{"compound": "monoclinic NaH2N", "space_group": "C2", "method": "RPA@r²SCAN", "remark": "doubtful: it includes the strain energy of another functional's geometry", "formation energy per atom [eV/atom]": -0.3, "experiment": "NaH2N (Fddd): formation enthalpy = -123.8 kJ/mol (298.15 K)"}
{"compound": "orthorhombic LaGaTeSe", "space_group": "Pmc2_1", "method": "DFT (r2SCAN)", "mean atomic volume [Å3/atom]": 27}
{"compound": "monoclinic dimagnesium tricarbide", "space_group": "C2/m", "system": "+3% biaxial strain parallel to (100)", "method": "hybrid DFT (HSE06)", "theoretical bandgap energy [eV]": 1.7}
{"compound": "YBi3O2S4", "space_group": "Cm", "method": "SevenNet-0 (machine-learned potential)", "formation energy per atom [eV/atom]": -1.1}
{"compound": "rhombohedral Li2PbGeCl6", "space_group": "R3", "method": "DFT-PBEsol", "Debye temperature from elastic wave velocities [K]": 175.5}
{"compound": "rhombohedral K5H4F", "space_group": "R-3m", "method": "DFT (r2SCAN)", "static dielectric constant κ": 7}
{"compound": "rhombohedral In2PSb", "space_group": "R3m", "method": "LAK", "remark": "doubtful: it includes the strain energy of another functional's geometry", "formation energy per atom [eV/atom]": -0.3}
{"compound": "orthorhombic MgZnSSe", "space_group": "Pmm2", "system": "at a pressure of 1 GPa", "method": "DD-r²SCANH", "theoretical minimum direct band gap [eV]": 3.837}
{"compound": "tetragonal Na2YbCl4", "space_group": "I4/mmm", "method": "AM05", "remark": "4f levels left out", "directionally averaged hole effective mass (harmonic mean) [m0]": 2.229}
{"compound": "trigonal YTlGeBr6", "space_group": "P312", "method": "r²SCAN+SOC", "theoretical minimum direct band gap [eV]": 3.465}
{"compound": "W2MoAl", "space_group": "P42/mmc", "method": "PET-OMAD-S (machine-learned potential)", "formation energy per atom [eV/atom]": -0.1}
{"compound": "Mg4TeSe3", "space_group": "Pm-3m", "method": "DFT (r2SCAN)", "mass density [g/cm^3]": 4.348, "mean nearest-neighbour distance [Å]": 2.804, "a-axis lattice constant [Å]": 5.608, "avg. distance from Se to its 6 NNs [Å]": 2.804, "avg. distance from Te to its 6 NNs [Å]": 2.804}
{"compound": "Li5CuO4", "space_group": "C2/m", "method": "hybrid DFT (HSE06)", "theoretical minimum direct band gap [eV]": 3.112}
{"compound": "orthorhombic NbRhCo2Ni2", "space_group": "Imm2", "method": "DFT-PBEsol", "mixing energy relative to NbRhNi4 and NbRhCo4 in the F-43m structure [meV atom⁻¹]": 24.18, "ν_VRH": 0.290, "speed of sound (longitudinal, polycrystalline) [km/s]": 6.221, "polycrystalline transverse sound velocity [km/s]": 3.382, "Debye temperature from elastic wave velocities [K]": 492.2}
{"compound": "trigonal dimagnesium silicate", "space_group": "P-3m1", "system": "+2.4% uniaxial strain parallel to [1-100]", "method": "HSE12", "theoretical minimum direct band gap [eV]": 7.118, "experiment": "unstrained Mg2SiO4 (forsterite, Pnma): band gap = 8.8 eV (298 K, approximate value)"}
{"compound": "C5H3ClN2O2", "space_group": "P1", "method": "DFT (LDA)", "mean atomic volume [Å3/atom]": 10, "experiment": "volume = 11.50 Å³/atom (100 K, diffraction)"}
{"compound": "trigonal BaNiZnBr6", "space_group": "P312", "method": "r²SCAN+rVV10", "maximum local spin moment [μB]": 1.539}
{"compound": "tetragonal RhAlCu6", "space_group": "P4/mmm", "method": "DFT (r2SCAN)", "phonon-limited basal-plane resistivity at room temperature [μΩ-cm]": 6.076, "300 K lattice-scattering resistivity along c [μΩ-cm]": 7.412, "dimensionless electron–phonon coupling λ_el-ph": 0.134, "electronic mean free path ℓ at room temperature [nm]": 23.53}
{"compound": "trigonal In3AsSb2", "space_group": "P-3m1", "method": "DFT (r2SCAN)", "a-axis lattice constant [Å]": 4.161, "c-axis length [Å]": 10.60, "mass density [g/cm^3]": 6.928, "mean nearest-neighbour distance [Å]": 2.938}
{"compound": "Ir3Si2", "space_group": "P-3m1", "method": "SCAN", "formation energy per atom [eV/atom]": -0.7}
{"compound": "monoclinic SnPtS3Se", "space_group": "Cm", "system": "+3% axial strain along [001] at fixed cross-section", "method": "DFT (LDA)", "theoretical bandgap energy [eV]": 0.4}
{"compound": "Li7P", "space_group": "Fm-3m", "method": "DFT-PBEsol", "ν_VRH": 0.341}
{"compound": "stannite Cu2HgSnSe4", "space_group": "I-42m", "system": "+1% uniaxial strain along [110]", "method": "HISS", "theoretical bandgap energy [eV]": 0.8, "experiment": "unstrained Cu2HgSnSe4 (tetragonal, I-42m): band gap = 0.17 eV"}
{"compound": "rhombohedral potassium hexafluoroarsenate(V)", "space_group": "R-3", "system": "same cell size and shape as KPF6", "method": "DFT (r2SCAN)", "mean nearest-neighbour distance [Å]": 1.868, "average distance from the As site to its 6 nearest neighbors [Å]": 1.738}
{"compound": "rhombohedral Ag3O2", "space_group": "R-3m", "method": "DFT (r2SCAN)", "mean atomic volume [Å3/atom]": 17}
{"compound": "rhombohedral Zn2GaAl3O8", "space_group": "R-3m", "method": "DFT-PBEsol", "modulus of rigidity (Hill average) [GPa]": 97.72, "Hill-averaged Young's modulus [GPa]": 251.7, "elastic constant C11 [GPa]": 346.2, "elastic constant C12 [GPa]": 126.4, "elastic constant C13 [GPa]": 112.2}
{"compound": "rhombohedral Mg3Zn2O5", "space_group": "R-3m", "system": "-1.6% biaxial strain parallel to (0001)", "method": "DFT-PBEsol", "strain energy per atom [meV atom⁻¹]": 5.908, "average in-plane stress (σ_xx + σ_yy)/2 (tensile > 0) [GPa]": -6.256}
{"compound": "rhombohedral SrPdH6", "space_group": "R-3m", "method": "RPA@r²SCAN", "formation energy per atom [eV/atom]": -0.2}
{"compound": "tetragonal CsRbCaCl4", "space_group": "I4mm", "system": "+1.2% biaxial strain parallel to (001)", "method": "AM05", "theoretical minimum direct band gap [eV]": 5.121}
{"compound": "tetragonal YSi2TaO8", "space_group": "I-4m2", "method": "GAM", "directionally averaged hole effective mass (harmonic mean) [m0]": 2.604}
{"compound": "trigonal GaSnSe3", "space_group": "P-31m", "method": "HSE06+D3(BJ)", "theoretical minimum direct band gap [eV]": 1.068}
{"compound": "SrCaNCl", "space_group": "R3m", "method": "BLYP+D3(BJ)", "electron effective mass m* [m0]": 0.61}